{"compound": "Ti2HfCN2", "space_group": "Immm", "method": "PET-OMat-S (machine-learned potential)", "average volume per atom [A^3/atom]": 10.6}
{"compound": "TiZr2HfO8", "space_group": "I-4, No. 82", "method": "r2SCAN", "average volume per atom [A^3/atom]": 11.0}
{"compound": "In2Ga2AsN3", "space_group": "Fmm2", "method": "PBEsol", "average volume per atom [A^3/atom]": 15.8}
{"compound": "fergusonite yttrium niobate", "method": "PET-OMAD-S+D3(BJ) (machine-learned potential)", "average volume per atom [A^3/atom]": 11.8, "lab value": "volume = 12.22 Å³/atom (diffraction)"}
{"compound": "Ti4CoIrNi2Si4", "space_group": "Pm", "method": "MACE-MPA-0 (machine-learned potential)", "average volume per atom [A^3/atom]": 13.6}
{"compound": "AuScSi", "space_group": "P-6m2, No. 187", "method": "r2SCAN", "average volume per atom [A^3/atom]": 17.7, "lab value": "volume = 17.42 Å³/atom (diffraction)"}
{"compound": "Al2CuRu", "space_group": "P4/mmm, No. 123", "method": "PBEsol", "average volume per atom [A^3/atom]": 13.0}
{"compound": "cubic perovskite strontium zirconate", "method": "WC", "average volume per atom [A^3/atom]": 14.1, "lab value": "SrZrO3 (Pnma): volume = 13.79 Å³/atom (diffraction)"}
{"compound": "ordered BeSe0.5S0.5", "space_group": "P-4m2, No. 115", "method": "LAK", "average volume per atom [A^3/atom]": 16.1}
{"compound": "wurtzite indium antimonide", "space_group": "P6_3mc, No. 186", "method": "PET-OMAD-S (machine-learned potential)", "average volume per atom [A^3/atom]": 34.6, "lab value": "InSb (F-43m): volume = 34.12 Å³/atom (diffraction)"}
{"compound": "InGaN2", "space_group": "P3m1", "method": "PET-OMat-S (machine-learned potential)", "average volume per atom [A^3/atom]": 13.9}
{"compound": "Ti4LiNaO8", "space_group": "F-43m, No. 216", "method": "GFN1-xTB (tight binding)", "average volume per atom [A^3/atom]": 8.6}
{"compound": "LiNbO3-type lithium tantalate", "method": "SevenNet-l3i5+D3(BJ) (machine-learned potential)", "average volume per atom [A^3/atom]": 10.6, "lab value": "volume = 10.57 Å³/atom (293 K, diffraction)"}
{"compound": "Nb2S5", "space_group": "C2, No. 5", "method": "PBE", "average volume per atom [A^3/atom]": 26.9}
{"compound": "W2TiSnS8", "space_group": "C2/m", "method": "r2SCAN+D3(BJ)", "average volume per atom [A^3/atom]": 20.2}
{"compound": "MgHfRe2Fe2", "space_group": "Pm", "method": "PBEsol", "average volume per atom [A^3/atom]": 14.8}
{"compound": "ZrGeHf4O12", "space_group": "I222, No. 23", "method": "MACE-MPA-0 (machine-learned potential)", "average volume per atom [A^3/atom]": 23.0}
{"compound": "GaTi2As3", "space_group": "P-6m2, No. 187", "method": "PET-OMAD-S (machine-learned potential)", "average volume per atom [A^3/atom]": 17.9}
{"compound": "Ca2Si3B", "space_group": "R32, No. 155", "method": "PET-MAD-S 1.6 (machine-learned potential)", "average volume per atom [A^3/atom]": 18.3}
{"compound": "Ga3CoZn2Hf3", "space_group": "P-6, No. 174", "method": "PBEsol", "average volume per atom [A^3/atom]": 15.9}
{"compound": "InScYN3", "space_group": "Imm2, No. 44", "method": "r2SCAN+D3(BJ)-ATM", "average volume per atom [A^3/atom]": 12.8}
{"compound": "Cr3Te4", "space_group": "C2/m", "method": "PBEsol", "average volume per atom [A^3/atom]": 23.0}
{"compound": "Ti2WZrC4", "space_group": "R-3m, No. 166", "method": "PBEsol", "average volume per atom [A^3/atom]": 10.6}
{"compound": "SnCSi6", "space_group": "R3m, No. 160", "method": "PBE", "average volume per atom [A^3/atom]": 19.1}
{"compound": "sodium bismuth sulfide", "space_group": "Fdd2, No. 43", "method": "PBEsol", "average volume per atom [A^3/atom]": 22.9}
{"compound": "beta-gallium selenide", "method": "PBEsol+D3(BJ)", "average volume per atom [A^3/atom]": 23.2, "lab value": "volume = 24.13 Å³/atom (diffraction)"}
{"compound": "ordered Mg0.75Zn0.25Se", "space_group": "Pm-3m, No. 221", "method": "PBEsol", "average volume per atom [A^3/atom]": 19.8}
{"compound": "ordered Ge0.5Si0.5O2", "space_group": "P2_1/c, No. 14", "method": "MACE-MPA-0 (machine-learned potential)", "average volume per atom [A^3/atom]": 8.9}
{"compound": "CuRh", "space_group": "P4/mmm", "method": "MS2", "average volume per atom [A^3/atom]": 12.7}
{"compound": "Sn6W2Mo", "space_group": "C222, No. 21", "method": "PET-OMAD-S (machine-learned potential)", "average volume per atom [A^3/atom]": 19.1}
{"compound": "Na6AgAuO2", "space_group": "Fm-3m", "method": "BLYP+D3(BJ)", "average volume per atom [A^3/atom]": 17.7}
{"compound": "indium", "space_group": "Fm-3m, No. 225", "method": "PBEsol", "average volume per atom [A^3/atom]": 25.3, "lab value": "In (I4/mmm): volume = 26.14 Å³/atom (diffraction)"}